First-principles data

We ran HSE06 on RhHfGe in No. 62 and found that its DOS near E_F (about ±0.4 eV) is 0.488 states/eV per atom.
When CuNi₅ in No. 187 (-1.5% biaxial strain in the (0001) plane) is calculated with vdW-DF2, the DOS near E_F (about ±0.2 eV) is 1.554 states/eV per atom, the spin polarisation of the electronic states near the Fermi level is -72.52 % and the maximum local spin moment is 0.565 Bohr magnetons.
We ran r²SCAN on OsWKO₆ in No. 149 and found that its hole conductivity effective mass (directional harmonic mean) is 1.545 mₑ and its median optical transition energy is 5.977 eV.
When Sc3Se2S2 in C2/m is calculated with r²SCAN, the DOS near E_F (about ±0.2 eV) is 0.436 states/eV per atom.
We ran evGW0@r²SCAN on Al₃InBP₅ in No. 8 and found that its computed minimum direct band gap is 1.993 eV.
When Mn3Ni5 in R-3m (at 2.5 GPa) is calculated with r²SCAN (remark: doubtful: it relaxed to a cell whose proportions differ from the given one's by over 8%), the atomic volume is 11.8 Å³ per atom.
When Sn₄CdSe₅ in No. 139 is calculated with PBEsol, the DOS near E_F (about ±0.2 eV) is 0.084 states/eV per atom.
We ran r²SCAN on Be₂Hg₂SeTe₃ in No. 156 and found that its atomic volume is 27.4 Å³ per atom.
When lithium tin trichloride in No. 1 is calculated with PBEsol, the incompressibility is 13 GPa.
When Al₃Ni₂CoRu₂ in No. 160 (+2% uniaxial strain along [1-100]) is calculated with r²SCAN, the atomic volume is 12.5 Å³ per atom.
When CrZr₂Hf₂N₅ in No. 71 (no spin) is calculated with r²SCAN, the DOS near E_F (about ±0.4 eV) is 0.487 states/eV per atom and the energy relative to the FM-initialized state is 1074 meV per Cr atom.
We ran PBEsol+SOC on Ag₂Y₃La in No. 123 (+1.2% uniaxial strain along [110]) and found that its computed energy gap is 0.00 eV.
When Ni₅Pt₇ in No. 25 (+1% biaxial strain in the (010) plane) is calculated with HSE12, the DOS near E_F (about ±0.4 eV) is 0.306 states/eV per atom, the spin polarisation of the electronic states near the Fermi level is -8.72 % and the maximum local spin moment is 1.439 Bohr magnetons.
We ran PBEsol on In3Al4P4As3 in R3m (at 4.5 GPa) and found that its atomic volume is 22.3 Å³ per atom.
We ran HSE06 on BiBa₂Br in No. 166 (-2% biaxial strain in the (0001) plane) and found that its computed minimum direct band gap is 1.484 eV, its strain energy is 4.341 meV atom⁻¹ and its average in-plane normal stress (+ tensile, − compressive) is -0.857 GPa.
We ran r²SCAN on Ti2SiMoC4 in C2/m and found that its atomic volume is 9.8 Å³ per atom.
When Au2In3Bi2 in Fmm2 is calculated with v2-sregTM, the DOS near E_F (about ±0.2 eV) is 0.435 states/eV per atom.
When Al₄InBP₆ in No. 8 is calculated with rMS-RPBEl, the atomic volume is 20.1 Å³ per atom.
We ran PBEsol0 on cesium calcium iodide in No. 63 and found that its computed energy gap is 5.24 eV.
When C₂₆H₂₀N₂O₄Se₄ in No. 15 (on the lattice of C26H20N2O4S4) is calculated with optB88-vdW, the computed minimum direct band gap is 1.108 eV.
We ran MACE-MPA-0 (machine-learned potential) on Au₈NbTa in No. 83 and found that its lowest q = 0 optical phonon frequency ν_opt (minus sign if imaginary) is 54.31 cm-1.
We ran rVV10 on xenon in No. 194 (at 1.5 GPa) and found that its hole conductivity effective mass (directional harmonic mean) is 0.993 mₑ.
When delafossite silver aluminum oxide in No. 166 (+0.75% uniaxial strain along [11-20]) is calculated with r²SCAN, the computed energy gap is 1.86 eV. When unstrained AgAlO2 (3-layer polytype, R-3m) is measured, the band gap is 3.2 eV (powder, diffuse reflectance).
When B20 cobalt monosilicide (+3% biaxial strain in the (110) plane) is calculated with r²SCAN, the atomic volume is 10.9 Å³ per atom.